Calculated properties

crystal, symmetry, theory, result, measured
Sc3Te2Se, #12, r²SCAN, shear elastic modulus 37.5 GPa; elastic modulus (E) 95.8 GPa; Poisson's ratio (μ) 0.28; crystallographic density D_x 5.46 g/cm^3; bulk modulus of elasticity 71.2 GPa; elastic anisotropy (universal index) 1.3, -
NbIr8, I4/mmm, r²SCAN, hyperbolic window width 0.00 eV; mean imaginary dielectric constant ε₂ due to interband transitions at wavelengths of 800 to 2500 nm 76, -
Bi2SbTe3, #164, r2SCAN+rVV10, N(E_F) including spin-orbit coupling 0.07 per eV per atom, -
Sc2W3O12, #13, r²SCAN, atomic volume 12 Å3/atom, "Sc2W3O12 (Pbcn): volume = 18.19 Å³/atom (11 K, diffraction)"
Cs3Au2O4, #5, r²SCAN, "electron effective mass for density of states calculations 9.1 m_0; effective density of states at the conduction band edge at 300 K 6.9e+20 cm⁻³; energy separation between the two lowest conduction bands 0.36 eV; hole effective mass 6.5 m_0; m*_DOS,h 4.4 m_0; valence band effective density of states N_v at 300 K 2.3e+20 cm⁻³", -
SmGd3Al4O12, #6, r²SCAN, ΔE_hull 1 meV/atom; crystallographic density D_x 7.37 g/cm^3; net magnetic moment excluding Sm 4f moments 7 μB per formula unit, -
ZrIrSi, #62, r²SCAN, calculated band-gap energy 0.0 eV, "band gap = 0 eV (a metal, no gap)"
SrLaIr2Ge4, #38, r²SCAN, bulk modulus K 103 GPa, -